Calculations on tetragonal NbTaSe (001) in P4/nmm, No. 129 with RPBE yield a hydrogen adsorption energy calculated with the RPBE functional of 0.54 eV.
Calculations on tetragonal SnMgNa$_{2}$Te$_{4}$ in I$\bar{4}$2m, No. 121 with r2SCAN+rVV10 yield a calculated bandgap energy of 0.90 eV.
Calculations on Ca3Ga2O6 in I4/mmm with HSE06 yield a calculated smallest direct band-gap energy E$_{g}$,dir of 4.17 eV.
With r2SCAN, we obtain for triclinic Hf$_{8}$PdMg$_{15}$O$_{32}$ in P1, No. 1 a crystal density of 5.60 g/cm³, an energy relative to competing phases of 116 meV per atom and a cohesive energy of 6.19 eV atom⁻¹.
In experiments on AlNi (Pm-3m), the shear modulus is 71.5 GPa (polycrystal, 295 K) and the Young's modulus is 195 GPa (single crystal, scanning acoustic microscopy and depth-sensing indentation). With PBEsol, we obtain for B2 AlNi in Pm$\bar{3}$m, No. 221 a shear modulus G of 80 GPa and a Young's modulus E of 208 GPa.
Calculations on cubic TiMg$_{6}$O$_{8}$ in Fm$\bar{3}$m, No. 225 with HSE06 with spin-orbit coupling where it matters, at 300 K yield a density of states effective mass for electrons m$_{de}$ with the HSE06 hybrid functional of 13.34 m₀.
With r2SCAN, we obtain for tetragonal In$_{2}$Mg$_{6}$Sr (113) in P4/mmm, No. 123 a work function Φ of 3.64 eV.
With the study of a defect in DD-RSH-CAM (with r2SCAN's lattice and size correction), we obtain for a Cd interstitial in monoclinic In$_{2}$Ag$_{2}$SiS$_{6}$ in Cc, No. 9 an E$_{C}$ − E$_{D}$ (DD-RSH-CAM) of 0.61 eV and a DD-RSH-CAM depth of the defect's deepest level from the nearer band edge of 0.61 eV.
With r2SCAN, we obtain for a neutral O monovacancy in rhombohedral Ir$_{3}$Sr$_{2}$O$_{8}$ in R$\bar{3}$m, No. 166 a total magnetic moment difference (cell with one vacancy minus perfect cell) of -0.05 μ_B.
With r2SCAN, we obtain for the (130) surface of YCu4Si2 in Cmmm a surface energy σ of 1.48 J/m^2.
With r2SCAN, we obtain for monoclinic Sn$_{4}$Ga$_{8}$Mg$_{4}$AsN$_{15}$ (10$\bar{1}$) in Cm, No. 8 (remark: may be polar) a surface energy σ of 1.52 J/m^2.
With r2SCAN+rVV10, we obtain for monoclinic LaSbO$_{4}$ in P2$_{1}$/c, No. 14 a mean atomic volume of 14.6 Å³ per atom.